Simulation summary

compound & space group & system & method & remark & result & lab value \\
\hline
ZnGaScO$_4$ & R3m & - & r²SCAN & without LO-TO splitting & maximum zone-center phonon frequency (no LO-TO splitting) 665 cm-1 & - \\
PbZrBa$_2$O$_6$ & Fm-3m & +1% axial strain along [111] at fixed cross-section & r²SCAN & - & static dielectric constant ε$_0$ 39.8 & - \\
RuNbO$_4$ & Cmmm & - & PBEsol & - & electronic density of states near the Fermi level (within about 0.2 eV) 0.698 states/eV per atom; G$_H$ 79.01 GPa; VRH-averaged elastic modulus E 215.0 GPa; ν$_H$ 0.361; polycrystalline longitudinal sound velocity 7.489 km/s; polycrystalline shear wave velocity 3.494 km/s & - \\
MoAs$_2$ & C2/m & under 10 GPa & vdW-DF2 & - & computed E$_{gap}$ 0.00 eV & MoAs2 (C2/m) at ambient pressure: band gap 0 eV (a metal, no gap) \\
Ca$_3$SrCl$_4$Br$_4$ & Cm & - & PBEsol & doubtful & hole eff. mass (directional harmonic avg.) 1.558 m₀ & - \\
hexagonal diamond Si & P63/mmc & -0.5% uniaxial strain along [0001] & PBEsol & - & average volume per atom 20.0 A^3/atom & unstrained Si (Fd-3m): volume 20.02 Å³/atom (diffraction) \\
RhLaP & I4$_1$md & - & HSE06 & - & electronic density of states near the Fermi level (within about 0.2 eV) 0.404 states/eV per atom & - \\
Pt$_3$Nb & P4/mmm & - & BEEF-vdW & - & single-crystal elastic constant C13 155.6 GPa; single-crystal elastic constant C33 324.4 GPa; single-crystal elastic constant C44 91.64 GPa; ν$_H$ 0.326; polycrystalline longitudinal sound velocity 4.296 km/s; polycrystalline shear wave velocity 2.184 km/s & - \\
MgC$_2$ & P4$_2$/mnm & - & LDA & - & average volume per atom 12.2 A^3/atom & - \\
WMo$_2$N$_6$ & C222 & - & PBEsol & - & average volume per atom 20.6 A^3/atom & - \\
IrSi & P4/nmm & - & PBEsol & without LO-TO splitting & maximum zone-center phonon frequency (no LO-TO splitting) 390 cm-1 & - \\
tetragonal scheelite NbLuO$_4$ & - & - & SCAN & - & computed direct gap E$_g$,dir 4.312 eV & - \\